{"formula": "rhombohedral Mg3 Se2 Te3 Zn2", "sg": "R3m", "case": "biaxial ε_∥ = +1%, (10-10) plane", "xc": "r²SCAN", "average volume per atom [Å³/atom]": 29}
{"formula": "cubic Be5 Co1", "sg": "F-43m", "xc": "HSE", "average volume per atom [Å³/atom]": 8}
{"formula": "trigonal B2 Ga1 In3 P6", "sg": "P3m1", "xc": "GGA-PBEsol", "average volume per atom [Å³/atom]": 20}
{"formula": "cubic silicon tetrafluoride", "sg": "I-43m", "case": "under an applied pressure of 8 GPa", "xc": "HSE06+D3", "average volume per atom [Å³/atom]": 12, "observed": "SiF4 (I-43m) at ambient pressure: volume = 15.83 Å³/atom (diffraction)"}
{"formula": "monoclinic Al1 Ga1 Si4 Y4", "sg": "C2/m", "xc": "HSE", "average volume per atom [Å³/atom]": 20}
{"formula": "tetragonal Fe1 Hf1 Rh2", "sg": "P4/mmm", "xc": "r²SCAN", "remark": "not the ground state", "average volume per atom [Å³/atom]": 15}
{"formula": "tetragonal Si2 Ta1 V2", "sg": "P4/mbm", "xc": "r²SCAN", "average volume per atom [Å³/atom]": 14}
{"formula": "triclinic Ag4 S7 Te1", "sg": "P1", "case": "biaxial ε_∥ = +2.4%, (001) plane", "xc": "GGA-PBEsol", "average volume per atom [Å³/atom]": 22}
{"formula": "orthorhombic I4 K3 Rb1", "sg": "Cmmm", "xc": "PET-MAD-S 1.6+D3(BJ) (machine-learned potential)", "average volume per atom [Å³/atom]": 44}
{"formula": "tetragonal Nb1 Ru6 Si4 W1", "sg": "I4/mmm", "xc": "HISS", "average volume per atom [Å³/atom]": 13}
{"formula": "body-centered cubic gold", "xc": "PET-OMAD-S (machine-learned potential)", "average volume per atom [Å³/atom]": 17, "observed": "Au (Fm-3m): volume = 16.96 Å³/atom (diffraction)"}
{"formula": "cubic Al1 Au1 Hf1", "sg": "F-43m", "case": "biaxial ε_∥ = +0.5%, (001) plane", "xc": "PET-OMAD-S (machine-learned potential)", "average volume per atom [Å³/atom]": 20}